r²SCAN gives ScNbO$_4$ [P$\bar{4}$m2, No. 115] a volume of 10.6 Å³ per atom.
PBE+D3(BJ) gives Cd3In [Immm] (-1.6% uniaxial strain along [100]) a volume of 23.2 Å³ per atom.
PET-OMat-S+D3(BJ) (machine-learned potential) gives ZrPtS$_4$ [P2/m, No. 10] (-1.5% uniaxial deformation along [010]) a volume of 19.8 Å³ per atom.
Measurements on unstrained MoN (P63mc) find a volume of 10.01 Å³/atom (diffraction). GGA-PBEsol predicts that delta-MoN [P63mc] (-1.5% uniaxial strain along [0001]) has a volume of 9.8 Å³ per atom.
In the lab, HgO (Imm2) shows a volume of 16.13 Å³/atom (diffraction). PBE+D3(BJ) gives cinnabar-type HgO a volume of 16.9 Å³ per atom.
Experiment gives AgInO2 (R-3m) a volume of 14.63 Å³/atom (diffraction). vdW-DF-cx gives delafossite AgInO2 [R-3m] a volume of 15.1 Å³ per atom.
MACE-MPA-0 (machine-learned potential) gives Ca$_3$SiSe [P3m1, No. 156] a volume of 29.1 Å³ per atom.
GGA-PBE gives BaCaHf$_2$O$_6$ [P4/mmm, No. 123] a volume of 14.3 Å³ per atom.
WC predicts that ZrV$_2$HfSi$_4$ [Pmm2, No. 25] (under 4 GPa pressure) has a volume of 15.1 Å³ per atom.
GGA-PBEsol gives MoFe [Cmme] (+1% uniaxial strain along [100]) a volume of 13.3 Å³ per atom.
vdW-DF-C09 predicts that In$_3$GaP$_2$As$_2$ [R3m, No. 160] has a volume of 26.1 Å³ per atom.
r²SCAN gives YCu$_4$Al$_8$ [I4/mmm, No. 139] a volume of 15.0 Å³ per atom.
When TaC (Fm-3m) is measured, the volume is 11.04 Å³/atom (diffraction). r2SCAN+rVV10 predicts that TaC [P6$_3$/mmc, No. 194] (initially wurtzite) has a volume of 13.0 Å³ per atom.
GGA-PBE gives RbCuTaN$_2$ [P$\bar{4}$m2, No. 115] a volume of 18.8 Å³ per atom.
DFT-LDA predicts that Hf$_2$ZrTi$_2$N$_5$ [Imm2, No. 44] has a volume of 10.5 Å³ per atom.
r²SCAN gives V$_2$InC [P6$_3$/mmc, No. 194] a volume of 13.3 Å³ per atom.
Experiment gives Mg2Sn (Fm-3m) at ambient pressure a volume of 25.73 Å³/atom (diffraction). r²SCAN gives antifluorite Mg$_2$Sn [Fm$\bar{3}$m, No. 225] (under 8 GPa pressure) a volume of 22.5 Å³ per atom.
GGA-PBE predicts that Fe$_2$PBi [P$\bar{6}$m2, No. 187] (under 7.5 GPa pressure) (remark: doubtful) has a volume of 14.8 Å³ per atom.
r²SCAN gives KSe4Cl [F-43m] (at 4.5 GPa) a volume of 34.5 Å³ per atom.
GGA-PBEsol gives InNbC$_2$ [P6$_3$mc, No. 186] a volume of 15.1 Å³ per atom.
SevenNet-l3i5 (machine-learned potential) gives epsilon-FeSi [P213] a volume of 11.0 Å³ per atom.
Experimentally, unstrained PbTiO3 (P4mm) has a volume of 12.66 Å³/atom (90 K, diffraction). PET-OMat-S (machine-learned potential) predicts that tetragonal perovskite PbTiO$_3$ (-1.6% uniaxial deformation along [001]) has a volume of 13.9 Å³ per atom.
GGA-PBE predicts that Ba$_2$SrZr$_3$O$_9$ [P$\bar{3}$m1, No. 164] has a volume of 15.0 Å³ per atom.
GGA-PBE gives HfSi$_2$Ge$_3$ [P3m1, No. 156] a volume of 24.1 Å³ per atom.